SevenNet-l3i5 (machine-learned potential) run on N2WZr (space group #164) (remark: without LO-TO splitting) finished: highest Γ-point phonon frequency = 529 cm^-1
PBE run on aluminium chloride (AlCl3) (space group #167) finished: G_Hill = 30.84 GPa, Young's modulus (Voigt–Reuss–Hill average) = 71.90 GPa, single-crystal elastic constant C11 = 65.29 GPa, single-crystal elastic constant C12 = 5.81 GPa, single-crystal elastic constant C13 = 24.44 GPa
RPBE run on MgO3Zn2 (space group #8) finished: V/N = 12.8 Å³ per atom
MACE-MPA-0 (machine-learned potential) run on AgMgBO3 (space group P63/mmc) finished: bulk modulus B = 115 GPa
r2SCAN run on GeSiO4 (space group Imm2), at 5 GPa finished: longest O–neighbour distance in the first coordination sphere = 1.739 Å, relative volume variation = -12.79 %
PET-MAD-S 1.6 (machine-learned potential) run on C49 HfSi2 (space group Cmcm) finished: V/N = 16.1 Å³ per atom; vs experimental value: volume = 16.23 Å³/atom (diffraction)
PBEsol run on wurtzite mercury telluride finished: V/N = 34.8 Å³ per atom; vs experimental value: HgTe (F-43m): volume = 33.70 Å³/atom (diffraction)
rVV10 run on GeS4SbSc (space group #160) finished: theoretical density = 3.788 g/cm³, mean nearest-neighbour distance = 2.594 Å, lattice constant a = 3.808 Å, cell parameter along the c axis = 38.49 Å, average distance from the Sc site to its 6 nearest neighbors = 2.624 Å